3R-LaCuO₂, -1.5% biaxial strain in the (11-20) plane / DFT (PBEsol) / volume per atom 17 Å3/atom [measured: unstrained LaCuO2 (R-3m): volume = 18.10 Å³/atom (diffraction)]
As2 Sb2 Te3 (Pm), at 6 GPa / r2SCAN+D3(BJ) / cell parameter a 6.993 Å / lattice parameter b 4.044 Å / cell parameter along the c axis 12.97 Å / ρ 7.149 g/cc / mean NN distance 2.814 Å / minimum distance from As to its nearest neighbors 2.695 Å
C1 Ca2 Fe2 Sn2 (C2/m), on the lattice of Ca2Fe2Ge2C / DFT (r2SCAN) / DOS within ~0.2 eV of E_F 0.424 states/eV per atom
Li2O (P42/mnm) / DFT (LDA) / volume per atom 9 Å3/atom [measured: Li2O (Fm-3m): volume = 8.22 Å³/atom (diffraction)]
Ca3 O7 W2 (I4/mmm) / DFT (r2SCAN) / formation energy from the elements -2.6 eV per atom
V1 Zn3 (P6₃/mmc), on the lattice of VAu3 / DFT (PBEsol) / DOS within ~0.2 eV of E_F 1.000 states/eV per atom / maximum local spin moment 1.924 μB
C₂₆H₁₂S₈ (P1̄) / vdW-DF (remark: doubtful) / direction-averaged hole mass m_h (harmonic mean) 1.228 m₀
Ca1 Ga6 Pt1 (P4/mmm) / PET-OMAD-S (machine-learned potential) / formation energy from the elements -0.5 eV per atom